First-principles data

In the lab, unstrained WC (P-6m2) shows a Young's modulus of 669 GPa (297 K), a C11 of 720 GPa (single crystal, ultrasonic pulse-echo), a C12 of 254 GPa (single crystal) and a C13 of 267 GPa (single crystal). In the lab, unstrained WC (hexagonal, P-6m2) shows a shear modulus of 282 GPa. When hexagonal WC (in the unit cell of WN) is calculated with PBEsol, the density of states within about 0.2 eV of the Fermi energy is 0.131 states/eV per atom, the G_Hill is 316.8 GPa, the Hill-averaged Young's modulus is 769.5 GPa, the C11 is 833.9 GPa, the C12 is 287.1 GPa and the C13 is 206.7 GPa.
We ran PBEsol on AgCu2Al (R-3m, no. 166) and found that its density of states within about 0.2 eV of the Fermi energy is 0.281 states/eV per atom.
When PtSi (Pm-3m) (at 1.5 GPa) is calculated with WC, the density of states within about 0.2 eV of the Fermi energy is 0.323 states/eV per atom and the mean Fermi velocity ⟨vF⟩ is 9.921 10⁵ m/s.
We ran r2SCAN on MnCuF4 (Cmmm, no. 65) (in the unit cell of MnFeF4) and found that its density of states within about 0.2 eV of the Fermi energy is 0.334 states/eV per atom, its spin polarization near EF is 100 % and its maximum site-projected spin moment is 3.878 μ_B.
We ran PBEsol on MoGaAs (I4mm, no. 107) (biaxially strained by +1.6% in the (110) plane, cell otherwise fixed) and found that its density of states within about 0.2 eV of the Fermi energy is 0.244 states/eV per atom, its mean Fermi velocity ⟨vF⟩ is 3.554 10⁵ m/s, its total energy per atom referenced to zero strain is 9.394 meV/atom and its average in-plane stress (σxx + σyy)/2 (tensile > 0) is 5.996 GPa.
When BaVO2S (Pmm2, no. 25) (uniaxial [010] strain of +0.75%) is calculated with PBEsol, the density of states within about 0.2 eV of the Fermi energy is 0.421 states/eV per atom, the spin polarization near EF is 76.27 % and the maximum site-projected spin moment is 0.718 μ_B.
When MoP (P6_3/mmc, no. 194) (biaxially strained by +3% in the (10-10) plane, cell otherwise fixed) is calculated with r2SCAN, the density of states within about 0.2 eV of the Fermi energy is 0.433 states/eV per atom.
When B2 AuMn (Pm-3m) is calculated with rVV10 (remark: not the ground state), the density of states within about 0.2 eV of the Fermi energy is 0.627 states/eV per atom, the mean Fermi velocity ⟨vF⟩ is 5.825 10⁵ m/s, the spin polarization near EF is -46.78 %, the G_Hill is 31.79 GPa, the Hill-averaged Young's modulus is 87.10 GPa and the C11 is 127.2 GPa.
When Sr2TiMoO6 (I4/m, no. 87) is calculated with vdW-DF2, the density of states within about 0.2 eV of the Fermi energy is 0.405 states/eV per atom and the maximum site-projected spin moment is 0.000 μ_B.
When In3AuSn (Cm) (on the lattice of In3CuSn) is calculated with PBE, the density of states within about 0.2 eV of the Fermi energy is 0.386 states/eV per atom.
When PdCoB2 (Pmn2_1, no. 31) is calculated with MS2, the density of states within about 0.2 eV of the Fermi energy is 0.423 states/eV per atom.
We ran LDA on InGa3N2Sb2 (R3m, no. 160) and found that its density of states within about 0.2 eV of the Fermi energy is 0.208 states/eV per atom.
We ran revPBE on RbSr3AsSe2 (P4/mmm) (-3% biaxial strain in the (001) plane) and found that its density of states within about 0.2 eV of the Fermi energy is 0.206 states/eV per atom.
We ran SCAN on ZrTaSi2 (R-3m) and found that its density of states within about 0.2 eV of the Fermi energy is 0.556 states/eV per atom and its mean Fermi velocity ⟨vF⟩ is 4.492 10⁵ m/s.
We ran PBE on MgAlCH (P4/mmm, no. 123) (+1.5% strain along [110], no Poisson relaxation) and found that its density of states within about 0.2 eV of the Fermi energy is 0.105 states/eV per atom.
We ran PBEsol on Cu2AuAg (Pmm2, no. 25) and found that its density of states within about 0.2 eV of the Fermi energy is 0.320 states/eV per atom and its mean Fermi velocity ⟨vF⟩ is 9.288 10⁵ m/s.
When HfTi3CN (Amm2, no. 38) is calculated with PBEsol, the density of states within about 0.2 eV of the Fermi energy is 0.563 states/eV per atom.
We ran LAK on Ti4AlC2Sn (P-6m2, no. 187) (under +6.75% shear between [11-20] and [0001]) and found that its density of states within about 0.2 eV of the Fermi energy is 0.327 states/eV per atom.
When unstrained CoFe (Pm-3m) is measured, the ordered moment is 2.9 μB (for Fe, ordered alloy, neutron diffraction and magnetometer). We ran rSCAN on CoFe (Pm-3m, no. 221) (+2% strain along [111], no Poisson relaxation) and found that its density of states within about 0.2 eV of the Fermi energy is 0.367 states/eV per atom, its mean Fermi velocity ⟨vF⟩ is 5.666 10⁵ m/s, its spin polarization near EF is -24.04 %, its maximum site-projected spin moment is 3.058 μ_B, its total energy per atom referenced to zero strain is 5.265 meV/atom and its σ (uniaxial, tension positive) is 7.492 GPa.
We ran LDA on antiperovskite Fe3RhN (+0.5% equibiaxial strain in (001)) and found that its density of states within about 0.2 eV of the Fermi energy is 1.142 states/eV per atom, its spin polarization near EF is -20.23 % and its maximum site-projected spin moment is 2.403 μ_B.
We ran PBE on Li3Ge (Fm-3m, no. 225) (in the unit cell of Li3Pb) and found that its density of states within about 0.2 eV of the Fermi energy is 0.415 states/eV per atom, its mean Fermi velocity ⟨vF⟩ is 6.457 10⁵ m/s, its G_Hill is 12.35 GPa, its Hill-averaged Young's modulus is 27.67 GPa, its C11 is 18.21 GPa and its C12 is 9.10 GPa.
We ran PBE on ZnWO3 (R-3c, no. 167) (+1.5% strain along [11-20], no Poisson relaxation) and found that its density of states within about 0.2 eV of the Fermi energy is 0.420 states/eV per atom.
We ran PBE on SnGe3 (P6_3mc, no. 186) and found that its density of states within about 0.2 eV of the Fermi energy is 0.058 states/eV per atom.
We ran PBE on Ni3AuCu2Sn2 (Pm, no. 6) and found that its density of states within about 0.2 eV of the Fermi energy is 0.520 states/eV per atom.
We ran PBE+D3(BJ) on Li2CaSiO4 (P-3m1, no. 164) and found that its density of states within about 0.2 eV of the Fermi energy is 0.109 states/eV per atom.
When Au (Fm-3m) is measured, the shear modulus is 28 GPa (fcc, polycrystal), the Young's modulus is 77 GPa (293 K), the C11 is 186 GPa (fcc) and the C12 is 157 GPa (single crystal, 298 K, adiabatic). When Au (Fm-3m) is calculated with PBEsol, the density of states within about 0.2 eV of the Fermi energy is 0.285 states/eV per atom, the mean Fermi velocity ⟨vF⟩ is 13.38 10⁵ m/s, the G_Hill is 25.76 GPa, the Hill-averaged Young's modulus is 73.63 GPa, the C11 is 192.9 GPa and the C12 is 164.3 GPa.
We ran LDA on Ta3TiC4 (Pmmm, no. 47) (remark: doubtful: the k-mesh, or the interpolation on it, may be too coarse) and found that its density of states within about 0.2 eV of the Fermi energy is 0.337 states/eV per atom.
When Cu2PdSn (Fm-3m, no. 225) is calculated with AM05, the density of states within about 0.2 eV of the Fermi energy is 0.332 states/eV per atom and the mean Fermi velocity ⟨vF⟩ is 9.728 10⁵ m/s.
We ran LDA on CrPAs (C2/m, no. 12) and found that its density of states within about 0.2 eV of the Fermi energy is 0.279 states/eV per atom.
We ran LAK on HfPtTe4 (P2/m) and found that its density of states within about 0.2 eV of the Fermi energy is 0.208 states/eV per atom.
We ran LDA on BiVN2F2 (Cmmm, no. 65) (under +2.25% shear between [001] and [100]) and found that its density of states within about 0.2 eV of the Fermi energy is 0.471 states/eV per atom, its spin polarization near EF is 40.96 %, its maximum site-projected spin moment is 0.946 μ_B, its total energy per atom referenced to zero strain is 1.631 meV/atom and its shear stress component is 1.753 GPa.
When HfTi3Si4 (Pm, no. 6) (uniaxial [100] strain of -4.5%) is calculated with WC, the density of states within about 0.2 eV of the Fermi energy is 0.272 states/eV per atom.